Computed values

According to GGA-PBEsol, HfMoN [P4/nmm] (remark: without LO-TO splitting) has a highest zone-center phonon of 591 cm⁻¹.
At the HSE03 level, the (11-20) surface of KScSeTe [R3m] (8.2 Å film) shows a calculated smallest direct gap of 2.194 eV.
According to r²SCAN, BaSrRhO3 (100) [C2/m] (6.5 Å thick film) has a surface energy of 0.6 J/m².
At the r²SCAN level, a neutral Na interstitial in CsNa2P [Pmmn] (32-atom cell) shows a largest shift of a host atom of 0.677 Å.
At the r2SCAN+SOC level, a neutral Hf-site vacancy in HfZrTi2N4 [P4/mmm] (32-atom host supercell, chemical potentials taken from the elemental phases) shows a formation energy of 3.1 eV.
According to PET-OMAD-S (machine-learned potential), Y2Sn3Si [C2221] has a volume of 25 Å³ per atom.
According to LDA, Zn at the Al position (site 1 of 2) in In3AlAs4 [Pm] (1 of 4 replaced) (remark: doubtful: it includes the strain energy of another functional's geometry) has a substitution energy of 1.0 eV.
According to r²SCAN, a (110) film of LaAgCu (film thickness ~8 Å, plane indexed on the ordered lattice, Sc replacing the outermost La atoms) has a density of states within about 0.2 eV of the Fermi level of 0.712 states/eV per atom.
According to PET-OMat-S (machine-learned potential), Pd4Ni2Pt3 [Fmm2] has a volume of 14 Å³ per atom.
According to r²SCAN, TiTaB3 (001) [Cmcm] (10.7 Å thick film) has a density of states within about 0.2 eV of the Fermi level of 0.287 states/eV per atom.
According to HSE06, Si at the P position in ScAgP2O7 [C2] (1 of 6 replaced) (remark: doubtful: it includes the strain energy of another functional's geometry) has a substitution energy of 0.7 eV.
At the RS-DDH level, Zn at the Cd position in wurtzite cadmium telluride [P63mc] (1 of 18 replaced) shows a calculated widest gap near the Fermi level of 1.625 eV and a calculated gap between filled and empty levels of 1.625 eV. Experimentally, CdTe (P63mc) has a band gap of 1.47 eV (film, UV-Vis absorption).
At the r2SCAN+SOC level, AuTlS2 (100) [P4/mbm] (3.7 Å thick film) shows a calculated smallest direct gap of 0.949 eV.
According to HISS, Zr8C3N2 (110) [C2/m] (16.7 Å thick film) has a density of states within about 0.2 eV of the Fermi level of 0.413 states/eV per atom.
At the HSE06 level, a neutral Pt antisite on the Mg site in MgWPt2 [P4/mmm] (supercell of 32 atoms) shows a density of states within about 0.4 eV of the Fermi level of 0.365 states/eV per atom.
According to MS-PBEl, Zr4PtAg (101) [P4/mmm] (9.5 Å thick film) has a density of states within about 0.2 eV of the Fermi level of 0.819 states/eV per atom.
At the PET-MAD-S 1.6 (machine-learned potential) level, Nb6PtGa [I4/mmm] shows a formation energy of -0.3 eV per atom.
According to PET-MAD-S 1.6 (machine-learned potential), La4PtSeTe2 [Imma] has a bulk modulus of 59 GPa.
At the r2SCAN+D3(BJ) level, F at the O position (site 4 of 4) in BaSnTi2O6 [P4mm] (1 of 24 replaced) (remark: doubtful: the moment doesn't fit the electron count, so bands are partly filled on this k-mesh) shows a calculated widest gap near the Fermi level of 1.774 eV and a calculated gap between filled and empty levels of 0.000 eV.
At the r²SCAN level, Al at the Zn position in Pd8Zn2P [P4/mmm] (1 of 8 replaced) shows a substitution energy of -1.2 eV.
At the GGA-PBEsol level, Nb substituting for Ta in TaW5Mo3 [P-1] (1 in 4) shows a substitution energy of 0.1 eV.
At the r2SCAN+D4 level, a sheet of CdZn2Se3 [P21/m] (number of layers: 2) shows an ionization energy of 6.2 eV.
According to HSE06+D3(BJ), Se substituting for S (site 2 of 6) in Hf5S6Te4 [P3m1] (1 in 18) (remark: doubtful: the average over energy may be far from the value at the Fermi level itself, and can even change the other way) has a density of states within about 0.4 eV of the Fermi level of 0.130 states/eV per atom.
At the GGA-PBEsol level, Mn4GeS8 [F-43m] (remark: without LO-TO splitting) shows a highest zone-center phonon of 448 cm⁻¹.
According to r2SCAN+SOC, La3NTeSe (010) [P21/m] (6.3 Å thick film) (remark: doubtful: it includes the strain energy of another functional's geometry) has a surface energy of 0.9 J/m².
According to MN15-L, Ti3AlC [R-3m] has a density of states within about 0.4 eV of the Fermi level of 0.573 states/eV per atom.
At the r2SCAN+rVV10 level, a sheet of Fe2Ga2S5 [P63/mmc] (number of layers: 2) (remark: not the ground state; doubtful: the cells may differ in a second way, such as a distortion that only some of them made, so their differences needn't come from the stated change) shows a density of states within about 0.2 eV of the Fermi level of 0.338 states/eV per atom.
According to HSE06, the (11-20) surface of RhTeS2 [R-3m] (10.6 Å film) has a calculated band gap of 0.0 eV.
At the r²SCAN level, a neutral H interstitial in Mo12Ir2PtAl [Pmm2] (32-atom cell, from the pure elements) shows a formation energy of 0.4 eV.
According to HSE06, Tl at the In position (site 3 of 3) in Sr2AuIn3 [Cm] (1 of 12 replaced) has a substitution energy of 0.3 eV.
According to rVV10, Re at the Zr position in 1T-zirconium ditelluride [P-3m1] (1 of 9 replaced) (remark: doubtful) has a net spin moment of the cell of 1.403 μB.
At the HSE06 level, Mn2AuC (11-20) [R-3m] (4.3 Å thick film) shows a magnetic moment of 1.8 μB per atom.